Simulation summary

r2SCAN gives Zn$_{3}$Sb$_{2}$O$_{6}$ in P2$_{1}$/c an elastic Debye temperature of 243.8 K.

HSE06 gives the (100) ordered Sr$_{0.5}$Ca$_{0.5}$Si$_{2}$ surface in I$\bar{4}$m2 (6.5-Å-thick slab) (remark: doubtful: it includes the strain energy of another functional's geometry) a surface energy of 0.84 J/m2.

r2SCAN gives the (0001) Sc$_{4}$Pd$_{2}$Al surface in R$\bar{3}$m (7.3-Å-thick slab) a surface energy of 0.99 J/m2.

HISS predicts that a nanosheet of HfZrS$_{2}$Se$_{2}$ in P2$_{1}$/m (N = 2 layers) (remark: doubtful: the k-points may have missed a band edge, or a crossing of bands) has an electron affinity of 5.03 eV.

LDA predicts that SrPd$_{4}$Ag in F$\bar{4}$3m has a density of states within about 0.4 eV of the Fermi level of 0.640 states/eV per atom.

HSE06 predicts that GeBi$_{2}$S$_{2}$Te$_{2}$ in R3m has a theoretical band gap of 1.22 eV.

r²SCAN+SOC predicts that the (11$\bar{2}$0) HfTa$_{2}$MoC$_{3}$ surface in R3m (4.7-Å-thick slab) has a work function of 3.78 eV.

PBEsol predicts that the (100) HfZrNb$_{2}$Si$_{2}$ surface in I4mm (3.8-Å-thick slab) has a theoretical band gap of 0.00 eV.

r2SCAN gives the (11$\bar{2}$0) ordered InP$_{0.6}$As$_{0.4}$ surface in R$\bar{3}$m (3.9-Å-thick slab) a theoretical band gap of 0.00 eV. In the lab, InP0.6As0.4 (alloy, F-43m) shows a band gap of 0.93 eV (film, 4 K, photoluminescence).

LDA gives a neutral Y interstitial (Y$_{i}$) in La$_{2}$YGaN in P4/mmm (30-atom supercell) a density of states within about 0.4 eV of the Fermi level of 0.518 states/eV per atom.

HSE06 gives an Ag-for-Ni substitution (Ag$_{Ni}$) (site 3 of 3) in Sc$_{3}$Ni$_{7}$B$_{2}$ in C2/m (on 1 of 21 sublattice sites) a density of states within about 0.4 eV of the Fermi level of 0.416 states/eV per atom.

r²SCAN+D3(BJ) predicts that a neutral W-on-Ta antisite defect (W$_{Ta}$) (site 2 of 2) in Ta$_{2}$NbWS$_{8}$ in Pmm2 (24-atom supercell) has a mean outward shift of the defect site's first shell of neighbours of -0.029 Å and a largest shift of a host atom of 0.081 Å.